First-principles data

La2OSe2 in Ibam was studied in r2SCAN+D3(BJ)-ATM, where its ΔE_f equals -2.9 eV per atom.
Within r2SCAN+rVV10, Pd₃In in P6₃/mmc is found to have a ΔE_f of -0.5 eV per atom. Measurements on Pd3In (I4/mmm) find a formation enthalpy of -212.6 kJ/mol, or -0.5509 eV/atom (powder, 320 K, liquid-tin solution calorimetry).
Within PET-MAD-S 1.6 (machine-learned potential), ScAuS₂ in R3m is found to have a ΔE_f of -1.3 eV per atom.
barium metatantalate in P3̄1m was studied in BLYP, where its ΔE_f equals -3.4 eV per atom.